DFT results

We ran HSEsol on monoclinic LiCaAlN2 (space group P2/m, no. 10) and found that its calculated smallest direct band-gap energy E_g,dir is 3.22 eV, its ρ is 3.06 g/cm³ and its decomposition energy ΔE_d (compound minus competing phases) is 45 meV atom⁻¹.
We ran HSE06 on tetragonal Mg9Sb2PN3 (space group P4/mmm, no. 123) and found that its calculated smallest direct band-gap energy E_g,dir is 1.77 eV.
When orthorhombic Fe2O3 (diiron trioxide) (space group Pnnm, no. 58) is calculated with HSE06, the calculated smallest direct band-gap energy E_g,dir is 4.14 eV and the ρ is 3.32 g/cm³. Experiment gives Fe2O3 (corundum, R-3c) a smallest direct gap of 2.58 eV (photoelectrochemical spectral response). Experiment gives Fe2O3 (α, R-3c) a density of 5.24 g/cm³ (mineral).
When NaCuHgHfO4 (space group P2/m) is calculated with HSE06, the calculated smallest direct band-gap energy E_g,dir is 3.25 eV and the ρ is 7.42 g/cm³.
When triclinic CuCrO4 (cupric chromate) (space group P-1, no. 2) is calculated with r²SCAN+U+rVV10, the calculated smallest direct band-gap energy E_g,dir is 1.75 eV.
We ran HSE06 on Li2HfO3 (space group C2/c) and found that its calculated smallest direct band-gap energy E_g,dir is 6.10 eV and its calculated band-gap energy (incl. SOC) is 5.99 eV.
We ran HSE06 on HgNb6S14 (space group P1) and found that its calculated smallest direct band-gap energy E_g,dir is 0.24 eV.
We ran HSE06 on rhombohedral SnGeTe2 (space group R3m, no. 160) and found that its calculated smallest direct band-gap energy E_g,dir is 0.87 eV and its calculated band-gap energy (incl. SOC) is 0.46 eV.
When tetragonal Cu2BeTiTe4 (space group P-42m, no. 111) is calculated with HSEsol, the calculated smallest direct band-gap energy E_g,dir is 1.87 eV, the calculated band-gap energy (incl. SOC) is 1.62 eV, the ρ is 5.77 g/cm³ and the decomposition energy ΔE_d (compound minus competing phases) is 21 meV atom⁻¹.
We ran HSE06 on Mg2SeS (space group R-3m) and found that its calculated smallest direct band-gap energy E_g,dir is 3.74 eV and its calculated band-gap energy (incl. SOC) is 2.77 eV.
When trigonal Mg2GeSeBr2Cl2 (space group P3m1, no. 156) is calculated with HSE06, the calculated smallest direct band-gap energy E_g,dir is 3.00 eV and the calculated band-gap energy (incl. SOC) is 2.75 eV.
We ran HSE06 on wolframite nickel tungsten oxide and found that its calculated smallest direct band-gap energy E_g,dir is 4.20 eV, its ρ is 7.94 g/cm³ and its decomposition energy ΔE_d (compound minus competing phases) is -46 meV atom⁻¹. Measurements on NiWO4 (P2/c) find a smallest direct gap of 3.0 eV (nanostructure, UV-Vis-NIR absorbance).
We ran r²SCANh on LiCuMgSiS4 (space group Pc) and found that its calculated smallest direct band-gap energy E_g,dir is 3.67 eV, its ρ is 2.68 g/cm³ and its decomposition energy ΔE_d (compound minus competing phases) is 0 meV atom⁻¹.
When monoclinic Zn4Be12PoSe15 (space group Cm, no. 8) is calculated with r²SCANh, the calculated smallest direct band-gap energy E_g,dir is 3.18 eV, the calculated band-gap energy (incl. SOC) is 2.78 eV, the ρ is 4.84 g/cm³ and the decomposition energy ΔE_d (compound minus competing phases) is 47 meV atom⁻¹.
When hexagonal Ca7H12Cl2 (space group P-6, no. 174) is calculated with HSE06, the calculated smallest direct band-gap energy E_g,dir is 5.01 eV.
When monoclinic CaNiSi2O6 (space group C2/c, no. 15) is calculated with HSE06, the calculated smallest direct band-gap energy E_g,dir is 6.04 eV.
When tetragonal Cs2PdI4 (space group P4/mmm, no. 123) is calculated with r²SCAN+rVV10, the calculated smallest direct band-gap energy E_g,dir is 1.36 eV.
When SrY4Si3O13 (space group P-3) is calculated with HSE06, the calculated smallest direct band-gap energy E_g,dir is 6.48 eV and the calculated band-gap energy (incl. SOC) is 6.48 eV.
We ran HSE06 on monoclinic Zr3GeO7 (space group C2/c, no. 15) and found that its calculated smallest direct band-gap energy E_g,dir is 3.39 eV and its calculated band-gap energy (incl. SOC) is 3.39 eV.
We ran HSE06 on monoclinic SrTi3O7 (space group P2_1/m, no. 11) and found that its calculated smallest direct band-gap energy E_g,dir is 4.42 eV and its calculated band-gap energy (incl. SOC) is 4.07 eV.
When Ag2BiF5 (space group Pnma) is calculated with HSE06, the calculated smallest direct band-gap energy E_g,dir is 4.47 eV, the calculated band-gap energy (incl. SOC) is 4.17 eV, the ρ is 6.63 g/cm³ and the decomposition energy ΔE_d (compound minus competing phases) is 5 meV atom⁻¹.
We ran r²SCAN+U on CaMn2O4 (space group Pbcm) and found that its calculated smallest direct band-gap energy E_g,dir is 2.26 eV.
We ran HSE06 on tetragonal KGaO2 (potassium metagallate) (space group I-42d, no. 122) and found that its calculated smallest direct band-gap energy E_g,dir is 4.89 eV.
When sarcopside-type magnesium orthophosphate is calculated with HSE06, the calculated smallest direct band-gap energy E_g,dir is 7.28 eV, the ρ is 3.04 g/cm³ and the decomposition energy ΔE_d (compound minus competing phases) is 14 meV atom⁻¹. In experiments on Mg3(PO4)2 (P21/c), the density is 2.76 g/cm³ (farringtonite).